DFT results

BaPbSn2O6 (space group Amm2, #38) by optB88-vdW -> E_form -2.1 eV per atom
NbTi3C4 (space group R-3m, #166), +1% biaxial strain in the (0001) plane by LDA -> density of states within about 0.2 eV of the Fermi energy 0.246 states/eV per atom, elastic strain energy 3.615 meV/atom, avg. in-plane stress (+ = tension) 5.862 GPa
Cu6ZnGe (space group P-6m2, #187), -1.6% biaxial strain in the (0001) plane by GGA-PBEsol -> a-axis lattice constant 5.075 Å, cell length c 4.238 Å, ρ 9.122 g/cm^3, average nearest-neighbor distance 2.525 Å, minimum distance from Ge to its nearest neighbors 2.538 Å, longest Ge–neighbour distance in the first coordination sphere 2.585 Å
Ta3NiSi4 (space group Pm, #6), -4.5% biaxial strain in the (001) plane by PET-OMAD-S (machine-learned potential) -> average volume per atom 14 A^3/atom
LiEu4B3N6 (space group Im-3m, #229) by PBE+U -> a-axis lattice constant 7.443 Å [measured: a = 7.425 Å (X-ray diffraction)]
SrCd2As2 (space group P-3m1, #164), on the lattice of SrCd2Sb2 by LDA (remark: without LO-TO splitting) -> maximum zone-center phonon frequency (no LO-TO splitting) 144 cm^-1
Zr3Si3N8 (space group Pm, #6) by r²SCAN (remark: doubtful) -> hole conductivity effective mass (directional harmonic mean) 1.462 m₀
Cd2ZnCl6 (space group P-3m1, #164), +4.5% uniaxial strain along [11-20], other dimensions held by PBE0@PBE -> calculated band-gap energy 5.6 eV
K2Zn6O7 (space group P42/mnm), +1.5% biaxial strain in the (100) plane by r²SCAN -> elastic strain energy 0.738 meV/atom, avg. in-plane stress (+ = tension) 1.942 GPa
SrMnSbF (space group P4/nmm, #129), +1.5% biaxial strain in the (001) plane by r²SCAN -> magnetic moment 0.0 Bohr magnetons per atom
AgHgS (space group Cmcm) by GGA-PBEsol -> average volume per atom 25 A^3/atom
2H-WSe2 (space group P6_3/mmc, #194), +1% biaxial strain in the (0001) plane by PBE+D3(BJ) -> low-frequency dielectric constant 13 [measured: unstrained WSe2 (P63/mmc): static permittivity = 9 (along c)]
Cd5S2Se2Te (space group R3m, #160) by PET-OMat-S (machine-learned potential) -> average volume per atom 30 A^3/atom
NaCoPd2Si2 (space group Imm2) by GGA-PBE -> average volume per atom 16 A^3/atom
Sc2AlN3 (space group I4/mmm, #139), -2.4% biaxial strain in the (110) plane by GGA-PBE -> elastic strain energy 18.09 meV/atom, avg. in-plane stress (+ = tension) -11.82 GPa
VRuSi (space group F-43m) by GGA-PBEsol -> compression modulus 199 GPa